First-principles data

[HSE06 hybrid DFT] monoclinic KB3O5 (P2_1/c, #14): lattice parameter a = 9.381 Å, lattice parameter c = 21.216 Å, angle between the a and c axes = 94.03 degrees
[vdW-DF2] Rh2FeSn (I4/mmm): lattice parameter a = 4.272 Å, lattice parameter c = 7.266 Å [measured: a = 4.15, c = 6.91 Å]
[BLYP] orthorhombic DyFeO3: lattice parameter a = 5.713 Å, lattice parameter b = 7.733 Å, lattice parameter c = 5.344 Å [measured: a = 5.596, b = 7.629, c = 5.301 Å (293 K, diffraction, on the paper's own axes)]
[revPBE+D3] C14 TaMn2: lattice parameter a = 4.759 Å, lattice parameter c = 7.838 Å [measured: a = 4.87, c = 7.96 Å (C14)]
[r²SCAN+D4] half-Heusler TiPtSn (F-43m): lattice parameter a = 6.174 Å [measured: a = 6.16 Å (diffraction)]
[OFR2] antifluorite Mg2Sn (Fm-3m, #225): lattice parameter a = 6.699 Å [measured: a = 6.777 Å (fluorite type (C1))]
[optB86b-vdW] theta-CuAl2: lattice parameter a = 6.060 Å, lattice parameter c = 4.817 Å [measured: a = 6.062, c = 4.89 Å (tetragonal)]
[PBE0] η-Ti4Ni2O: lattice parameter a = 11.278 Å [measured: a = 11.3 Å (E9_3)]
[DFT (PBE)] monoclinic Pb7O4(BO3)Br3 (C2/c, #15) (remark: it relaxed far from the starting structure): lattice parameter a = 16.930 Å, lattice parameter b = 9.060 Å, lattice parameter c = 22.043 Å, angle between the a and c axes = 97.95 degrees
[vdW-DF2] NaSc(SeO3)2 (Pnma): lattice parameter a = 13.021 Å, lattice parameter b = 5.637 Å, lattice parameter c = 8.367 Å [measured: a = 12.807, b = 5.465, c = 8.141 Å (298 K, diffraction, on the paper's own axes)]
[BLYP] layered LiCoO2 (R-3m): lattice parameter a = 2.880 Å, lattice parameter c = 14.181 Å [measured: a = 2.816, c = 14.056 Å (alpha-NaFeO2 type)]
[DFT-LDA] monoclinic CsBi4Te6 (C2/m, #12): lattice parameter a = 51.033 Å, lattice parameter b = 4.344 Å, lattice parameter c = 14.157 Å, angle between the a and c axes = 101.56 degrees [measured: a = 51.92, b = 4.402, c = 14.512 Å (single crystal, 293 K, single-crystal X-ray diffraction, on the paper's own axes)]
[DFT (PBE)] rock-salt TmAs (Fm-3m): lattice parameter a = 5.740 Å [measured: a = 5.711 Å (NaCl type)]
[B3LYP] α-Zn3P2: lattice parameter a = 8.240 Å, lattice parameter c = 11.679 Å [measured: a = 8.11, c = 11.47 Å (Zn3P2 type)]
[DFT (PBEsol)] Heusler Ni2NbGa (Fm-3m, #225): lattice parameter a = 5.911 Å [measured: a = 5.958 Å (Cu2MnAl type)]
[rev-vdW-DF2] CdCl2-type MnCl2: lattice parameter a = 3.654 Å, lattice parameter c = 17.501 Å [measured: a = 3.711, c = 17.59 Å (scacchite, 298 K, X-ray diffraction)]
[OFR2] wurtzite AlN: lattice parameter a = 3.112 Å, lattice parameter c = 4.994 Å [measured: a = 3.111, c = 4.978 Å (wurtzite, 298 K)]
[BLYP] AlI3 (P21/c) (remark: it relaxed far from the starting structure): lattice parameter a = 15.254 Å, lattice parameter b = 11.222 Å, lattice parameter c = 20.682 Å, angle between the a and c axes = 111.93 degrees
[vdW-DF2] Ti2Ag (I4/mmm): lattice parameter a = 2.978 Å, lattice parameter c = 12.493 Å [measured: a = 2.95 Å (MoSi2 type (C11b))]
[BLYP] tetragonal CoSb2O6 (P4_2/mnm, #136): lattice parameter a = 4.777 Å, lattice parameter c = 9.562 Å [measured: a = 4.654, c = 9.28 Å (trirutile)]
[vdW-DF2] monoclinic CuNb3O8 (P2_1/c, #14): lattice parameter a = 7.756 Å, lattice parameter b = 5.176 Å, lattice parameter c = 15.732 Å, angle between the a and c axes = 106.69 degrees [measured: a = 7.536 Å (powder X-ray diffraction, on the paper's own axes)]
[PBE0] Heusler Co2TiGa: lattice parameter a = 5.880 Å [measured: a = 5.848 Å (L2_1)]
[revTPSS] YCu2 (Imma): lattice parameter a = 4.252 Å, lattice parameter b = 6.752 Å, lattice parameter c = 7.207 Å [measured: a = 4.308, b = 6.891, c = 7.303 Å (diffraction, on the paper's own axes)]
[DFT (PBEsol)] tetragonal KN3 (I4/mcm): lattice parameter a = 6.065 Å, lattice parameter c = 7.044 Å [measured: a = 6.073, c = 7.144 Å (tetragonal, single crystal, 298 K, single-crystal X-ray diffraction)]
[DFT (PBE)] hexagonal MnPtGa: lattice parameter a = 4.344 Å, lattice parameter c = 5.531 Å [measured: a = 4.331, c = 5.574 Å (300 K, neutron powder diffraction)]
[optB88-vdW] LaIr2 (Fd-3m): lattice parameter a = 7.745 Å [measured: a = 7.694 Å (single crystal, single-crystal X-ray diffraction)]
[DFT (PBEsol)] orthorhombic Ba8Sn4S15 (Pca2_1, #29): lattice parameter a = 28.432 Å, lattice parameter b = 8.433 Å, lattice parameter c = 25.224 Å
[BEEF-vdW] GdScS3 (Pnma): lattice parameter a = 7.084 Å, lattice parameter b = 9.608 Å, lattice parameter c = 6.470 Å [measured: a = 7.036, b = 9.457, c = 6.383 Å (diffraction, on the paper's own axes)]
[vdW-DF3-opt2] Eu (Im-3m): lattice parameter a = 4.260 Å
[revTPSS] ZnAl2O4 spinel (Fd-3m): lattice parameter a = 8.122 Å [measured: a = 8.086 Å (spinel, X-ray diffraction)]
[HSEsol] Nd2Zr2O7 (Fd-3m): lattice parameter a = 10.607 Å [measured: a = 10.648 Å (pyrochlore)]
[revPBE] orthorhombic Ca10Ge16B6O51 (Pba2, #32): lattice parameter a = 15.419 Å, lattice parameter b = 26.912 Å, lattice parameter c = 4.817 Å